formula & symmetry & method & result & experimental value \\
\hline
orthorhombic Li2MnN2 & Ibam, #72 & DFT (r2SCAN) & formation energy -0.64 eV/atom & - \\
orthorhombic BaAg2SiS4 & I222, #23 & r2SCAN+rVV10 & formation energy -1.07 eV/atom & - \\
triclinic CsAs4O6F & P1, #1 & rev-vdW-DF2 & density 4.10 g/cm³ & - \\
LiCr3O8 & C2/m & r2SCAN+U & density 3.44 g/cm³; energy above competing phases -14 meV/atom & - \\
cubic K2MgHgCl6 & Fm-3m, #225 & r2SCAN+rVV10 & volume 26.4 Å³/atom & - \\
monoclinic lead bismuth oxyiodide (PbBiO2I) & C2/m, #12 & r2SCAN+rVV10 & formation energy -1.24 eV/atom & - \\
orthorhombic Tm2CuO4 & Cmce, #64 & DFT (r2SCAN) & formation energy -3.05 eV/atom & - \\
HgS & Pnma & r2SCAN+rVV10 & volume 24.4 Å³/atom & HgS (F-43m): volume = 25.05 Å³/atom (diffraction) \\
rhombohedral CoReF6 & R-3, #148 & r2SCAN+U & calculated band gap 2.53 eV & - \\
monoclinic PbLa2CuO6 & P2_1/c, #14 & DFT (r2SCAN) & calculated band gap 0.48 eV & - \\
Na3Fe5O8 & P-4 & DFT (r2SCAN) & calculated band gap 0.34 eV & - \\
dolomite-type LuCr(BO3)2 & - & DFT (PBE) & formation energy -2.60 eV/atom & - \\